When NbAu2 (P6/mmm) is measured, the volume is 16.69 Å³/atom (diffraction). At the PET-OMat (a learned potential that was trained on PBE), at its own relaxed structure and not DFT's level, NbAu2 (space group No. 191) shows a volume of 17.5 Å³ per atom.

Experimentally, GdPd (Cmcm) has a formation enthalpy of -165 kJ/mol (by direct synthesis calorimetry). According to revPBE, GdPd (space group Cmcm) has a formation energy of -0.86 eV per atom.

According to r2SCAN0, trirutile CoSb2O6 (remark: in its own antiferromagnetic order) has a magnetic moment of 0.00 μB per atom.

According to optB86b-vdW, rock-salt CaSe has an elastic constant C33 of 120 GPa, an elastic constant C44 of 27.6 GPa and an elastic constant C66 of 27.6 GPa.